Calculated properties

| Compound | Symmetry | Case | observed | Theory | Result |
|---|---|---|---|---|---|
| ZnAlPSe | R3m, No. 160 | - | - | r2SCAN | shear modulus of elasticity 41 GPa; E-modulus 104 GPa |
| Sn3Ge | P-4m2, No. 115 | - | - | r²SCAN+rVV10 | shear modulus of elasticity 29 GPa; E-modulus 72 GPa |
| MgAl2SnP4 | I-4, No. 82 | temperature: 300, grain: 20, mass of: Sn, mass: 27.0 | - | Boltzmann equation in r²SCAN, with Sn's mass set to 27 | average lattice thermal conductivity at 300 K for a grain size of 20 nm (BTE, r2SCAN, atomic mass of one element modified) 7.24 W/m-K |
| Ir3Ge2Te | Pnma, No. 62 | (021) surface | - | r²SCAN+rVV10 | workfunction 4.77 eV |
| ZrSiTe | P4/nmm, No. 129 | spin-orbit: if heavy | - | the Boltzmann equation for a metal (r²SCAN, scaled by Ziman's formula, with PBEsol's spin-orbit correction) | Ziman resistivity ρe-ph at T = 77 K (r²SCAN plus SOC correction, if any) 2.74 μΩ-cm |
| CdTe | - | - | volume = 34.01 Å³/atom (diffraction) | r²SCAN+rVV10 | cell volume per atom 34.6 Å³/atom |
| Pd3Se4 | C2/m, No. 12 | - | - | r²SCAN+rVV10 | bulk modulus 88 GPa |
| TlBa2TaO6 | Fm-3m, No. 225 | - | - | HSE06 | formation energy -2.48 eV/atom |
| HfIrSn | P-62m, No. 189 | - | - | r2SCAN | bulk modulus 180 GPa |
| Fe5O8 | F-43m | double counting: following, bands: pbesol, kelvin: 600 | - | PBEsol+DMFT at 600 K | relative change in resistivity for a tenfold reduction in the assumed scattering rate 21 %; DMFT power factor in the paramagnetic state at 600 K 15.8 μW/(cm K²); κe(600 K) from paramagnetic DMFT 1.2 W/m-K |
| HgZnGeTe4 | I-4 | - | - | HSE06 | calculated direct band gap 0.96 eV |
| CsAg2TaTe4 | Pna21 | - | - | r2SCAN | cell volume per atom 37.2 Å³/atom |